First-principles data

CsCl-type MgY
functional: AM05
remark: without LO-TO splitting
highest zone-center phonon: 231 cm-1

hexagonal InGaO$_{3}$ in P6$_{3}$/mmc, at a pressure of 6 GPa
functional: PET-MAD-S 1.6+D3(BJ) (machine-learned potential)
volume: 11 Å³/atom
experiment: InGaO3 (P63/mmc) at ambient pressure: volume = 11.42 Å³/atom (diffraction)

galena (PbS) in Fm-3m
functional: DFT (PBE)
shear modulus (Hill average): 30.36 GPa
Young's modulus (Hill average): 76.50 GPa
elastic constant C11: 125.9 GPa
elastic constant C12: 16.72 GPa
elastic constant C44: 20.05 GPa
Poisson's ratio (Hill average): 0.260
experiment: shear modulus = 27.9 GPa (isotropic average of measured elastic constants), Young's modulus = 70.2 GPa (300 K, ultrasonic pulse-echo), C11 = 127 GPa (galena, single crystal, 298 K), C12 = 28.9 GPa (galena, 298 K), C44 = 25 GPa (galena, single crystal, 298 K), Poisson's ratio = 0.28 (rock salt, ultrasonic sound velocity)

BeTe in F$\bar{4}$3m, +0.5% uniaxial deformation along [111]
functional: HSE06 hybrid DFT
theoretical smallest direct gap: 4.415 eV
experiment: unstrained BeTe (zinc blende, F-43m): smallest direct gap = 4.1 eV (300 K, optical reflection)

layered hexagonal MgMoN$_{2}$, ε$_{biax}$ = -2% in the (0001) plane
functional: DFT (PBEsol)
remark: without LO-TO splitting
highest zone-center phonon: 810 cm-1

B1 CaS, at a pressure of 1 GPa
functional: DFT (PBEsol)
hole mass (harmonic mean over directions): 0.467 m_e
shear modulus (Hill average): 43.34 GPa
Young's modulus (Hill average): 106.6 GPa
elastic constant C11: 149.3 GPa
elastic constant C12: 24.06 GPa

TiTaRu2 in P4/mmm
functional: LDA (VWN)
theoretical band gap: 0.0 eV

wurtzite GaN in P63mc, at 6 GPa
functional: GFN1-xTB (tight binding)
volume: 12 Å³/atom
experiment: GaN (P63mc) at ambient pressure: volume = 11.52 Å³/atom (diffraction)

NaLi3I4 in Pm-3m
functional: DFT (PBE)
bulk modulus: 18 GPa

MgZnSSe in Pmm2, ε$_{biax}$ = +0.8% in the (010) plane
functional: DFT (PBEsol)
lattice constant a: 3.987 Å
lattice constant b: 3.972 Å
lattice constant c: 5.711 Å
density: 3.685 g/cm³
mean distance to the nearest neighbour: 2.405 Å
shortest distance from Se to its first shell of neighbours: 2.440 Å

GaAl$_{2}$BN$_{4}$ in I$\bar{4}$2m, +1.6% biaxial strain in (100), no Poisson relaxation
functional: revTPSS
theoretical smallest direct gap: 2.969 eV

SrGaGeH in P3m1
functional: mBJ
theoretical band gap: 0.9 eV

K$_{2}$WCl$_{6}$ in Fm$\bar{3}$m
functional: DFT (PBEsol)
volume: 25 Å³/atom

CsCl-type LuAu
functional: PET-OMAD-S (machine-learned potential)
longitudinal speed of sound in a polycrystal: 3.125 km/s
transverse speed of sound in a polycrystal: 1.536 km/s
elastic Debye temperature: 185.5 K

TiSiC2 in P-4m2, -2.4% biaxial strain in the (110) plane, other dimensions held
functional: r2SCAN meta-GGA
theoretical smallest direct gap: 0.888 eV

BeZnS$_{2}$ in P$\bar{4}$m2
functional: r²SCAN0
theoretical smallest direct gap: 5.137 eV

CaZn$_{2}$P$_{2}$ in P$\bar{3}$m1, -3% uniaxial deformation along [0001]
functional: HSE06@PBE
theoretical smallest direct gap: 1.579 eV

PbFBr in P4/nmm
functional: DFT (PBEsol)
remark: without LO-TO splitting
highest zone-center phonon: 262 cm-1

TiNi2B in Fm-3m
functional: SevenNet-0 (machine-learned potential)
formation energy: -0.2 eV/atom

ScCuAs2 in P4/nmm, no. 129, at the lattice parameters of YCuAs2
functional: DFT (PBEsol)
mean distance to the nearest neighbour: 2.672 Å
mean distance from the Sc site to its 12 nearest neighbours: 3.035 Å

antifluorite Li$_{2}$Te
functional: r2SCAN meta-GGA
hole mass (harmonic mean over directions): 0.499 m_e

fluorite-type AuAl$_{2}$, at a pressure of 2.5 GPa
functional: EAM (force field)
volume: 19 Å³/atom
experiment: AuAl2 (Fm-3m) at ambient pressure: volume = 18.00 Å³/atom (diffraction)

B1 LiCl
functional: r2SCAN meta-GGA
lattice constant a: 5.087 Å
density: 2.139 g/cm³
mean distance to the nearest neighbour: 2.543 Å
mean distance from Li to its 6 nearest neighbours: 2.543 Å
experiment: a = 5.14 Å (298 K), density = 2.068 g/cm³ (single crystal, 295 K)

RuIr in P4/mmm
functional: DFT (PBEsol)
density of states within about 0.2 eV of the Fermi level: 0.880 states/eV per atom
mean Fermi velocity: 6.979 10⁵ m/s
Drude plasma energy (mean over directions): 10.01 eV
Drude plasma energy (in the basal plane): 10.07 eV
Drude plasma energy (along c): 9.891 eV
resistivity times mean free path, ρλ (mean over directions): 3.939 10⁻¹⁶ Ω m²

NaAlGe in P4/nmm
functional: r2SCAN meta-GGA
formation energy: -0.3 eV/atom

TiWMoAl in F$\bar{4}$3m
functional: AM05
remark: without LO-TO splitting
highest zone-center phonon: 342 cm-1

ZrTi$_{2}$C$_{3}$ in I4/mmm
functional: DFT (PBEsol)
remark: doubtful
Drude plasma energy (mean over directions): 2.886 eV
Drude plasma energy (in the basal plane): 2.826 eV

cubic BaCl$_{2}$
functional: DFT (PBEsol)
elastic constant C44: 10.82 GPa
Poisson's ratio (Hill average): 0.330
longitudinal speed of sound in a polycrystal: 3.741 km/s
transverse speed of sound in a polycrystal: 1.886 km/s
elastic Debye temperature: 198.9 K

Sc2InAlN4 in Cmmm
functional: DFT (PBEsol)
lowest optical phonon at the zone centre (negative if imaginary): 136.9 cm⁻¹
mean lattice thermal conductivity at 300 K: 9.329 W/(m K)
mean lattice thermal conductivity at 300 K with a single isotope of each element: 9.332 W/(m K)

hafnon (HfSiO$_{4}$)
functional: DFT (PBEsol)
theoretical smallest direct gap: 5.832 eV

VZrC2 in R-3m
functional: DFT (PBEsol)
resistivity from phonons at 300 K (in the basal plane): 43.12 μΩ cm
resistivity from phonons at 300 K (along c): 27.73 μΩ cm
electron-phonon coupling constant λ: 0.656
electrons' mean free path at 300 K: 3.340 nm

LaCuSi in P6$_{3}$/mmc
functional: DFT (PBE)
formation energy: -0.6 eV/atom